DFT results

[rev-vdW-DF2] graphane (CH) in P-3m1, #164: elastic tensor component C33 = 28.21 GPa, elastic tensor component C44 = 4.59 GPa, νH = 0.177
[GFN1-xTB (tight binding)] trigonal TiMoS3Se in P3m1, #156 (remark: doubtful: it relaxed to a cell whose proportions differ from the given one's by over 8%): elastic tensor component C33 = 78.97 GPa, elastic tensor component C44 = 3.46 GPa, νH = 0.354
[DFT (PBEsol)] tetragonal YSc4N5 in I4/mmm, #139: elastic tensor component C33 = 405.4 GPa, elastic tensor component C44 = 155.2 GPa, νH = 0.194, longitudinal sound velocity vl (polycrystalline) = 9.208 km/s, S-wave velocity of the polycrystalline material = 5.673 km/s, Debye temperature from elastic constants = 817.4 K
[PBE+D3] trigonal Cu2InAlO4 in P-3m1, #164: elastic tensor component C33 = 427.1 GPa, elastic tensor component C44 = 23.14 GPa, νH = 0.352, longitudinal sound velocity vl (polycrystalline) = 5.920 km/s, S-wave velocity of the polycrystalline material = 2.830 km/s, Debye temperature from elastic constants = 414.2 K
[DFT (r2SCAN)] C40 MoSi2: elastic tensor component C33 = 448.3 GPa, elastic tensor component C44 = 156.1 GPa, νH = 0.202, longitudinal sound velocity vl (polycrystalline) = 8.349 km/s, S-wave velocity of the polycrystalline material = 5.101 km/s, Debye temperature from elastic constants = 707.9 K [observed: MoSi2 (I4/mmm): Poisson's ratio 0.15 (single crystal, ultrasonic pulse echo at room temperature), Debye temperature 684 K]
[optB88-vdW] GaP in P63/mmc: elastic tensor component C33 = 22.50 GPa, elastic tensor component C44 = 4.41 GPa, νH = 0.286 [observed: GaP (F-43m): Poisson's ratio 0.31 (single crystal)]
[PBE+D3(BJ)] 1T-HfSe2: elastic tensor component C33 = 46.33 GPa, elastic tensor component C44 = 14.32 GPa, νH = 0.204
[DFT (r2SCAN)] trigonal Cu2GaAlO4 in P-3m1, #164: elastic tensor component C33 = 557.0 GPa, elastic tensor component C44 = 36.82 GPa
[DFT (PBE)] rhombohedral GeS in R3m, #160: elastic tensor component C33 = 32.20 GPa, elastic tensor component C44 = 34.57 GPa, νH = 0.214, longitudinal sound velocity vl (polycrystalline) = 4.160 km/s, S-wave velocity of the polycrystalline material = 2.509 km/s, Debye temperature from elastic constants = 299.1 K
[revPBE+D3] CdCl2-type MgCl2: elastic tensor component C33 = 28.59 GPa, elastic tensor component C44 = 8.57 GPa, νH = 0.240
[DFT (PBE)] tetragonal SiO2 in I41/amd, #141: elastic tensor component C33 = 344.5 GPa, elastic tensor component C44 = 164.1 GPa
[PBE+D3(BJ)] trigonal WTaS3Se in P3m1, #156: elastic tensor component C33 = 70.59 GPa, elastic tensor component C44 = 14.41 GPa, νH = 0.239